ThCr2Si2-type LaCo2Si2: theory against experiment

Lattice constant a. Calculations give 3.942 Å with r²SCAN, 3.975 Å with PBE and 3.929 Å with PBEsol. Experiment gives 4.018 Å (diffraction).

Volume. Calculations give 15.87 Å³/atom with r2SCAN+rVV10, 15.57 Å³/atom with PBEsol, 15.75 Å³/atom with HSE06, 16.18 Å³/atom with SevenNet-0 (machine-learned potential), 15.53 Å³/atom with PET-OMAD-S (machine-learned potential), 16.14 Å³/atom with BEEF-vdW, 15.97 Å³/atom with PET-MAD-S 1.6 (machine-learned potential), 16.33 Å³/atom with optB88-vdW, 15.22 Å³/atom with LDA, 16.14 Å³/atom with PBE, 16.13 Å³/atom with PET-OMat-S (machine-learned potential), 16.47 Å³/atom with revPBE, 15.73 Å³/atom with WC and 16.21 Å³/atom with r²SCAN. In the lab it is 16.27 Å³/atom (diffraction).

Lattice constant c. Calculations give 10.29 Å with r²SCAN, 10.2 Å with PBE and 10.08 Å with PBEsol. Experiment gives 10.08 Å (diffraction).